Simulation summary

With MACE-MPA-0 (machine-learned potential), we obtain for Mg4KSb3 (space group P4/mmm) (external pressure of 2 GPa) a volume of 28.8 Å³/atom.
Calculations on ordered Sn0.75Ge0.25O2 (space group P-4m2) (external pressure of 2.5 GPa) with GGA-PBEsol yield a static dielectric constant of 14.0.
Calculations on spinel nickel germanate with PBEsol+U yield a magnetic moment of 0.57 μB/atom.
Calculations on Cu2SrGeP (space group I4mm) with MACE-MPA-0 (machine-learned potential) yield a bulk modulus of 71 GPa.
With SevenNet-l3i5 (machine-learned potential), we obtain for SrCu2 (space group Fd-3m) (remark: without LO-TO splitting) a top zone-centre optical mode of 137 1/cm.
With HSE, we obtain for Ga5FeHf (space group P4/mmm) a volume of 15.8 Å³/atom.
Calculations on MgZn3O4 (space group P-4m2) with HSE yield a calculated minimum direct band gap of 2.931 eV. Experimentally, MgZn3O4 (alloy, P63mc) has a band gap of 3.83 eV (film, optical absorption).
With r²SCAN, we obtain for Sn4S5 (space group I4/m) a formation energy per atom of -0.40 eV atom⁻¹.